C4H8CdF4MoN2O4 (P3221): theory against experiment

Volume: expt.: 10.88 Å³/atom (153 K, diffraction) | calculated: r2SCAN+rVV10 10.39 Å³/atom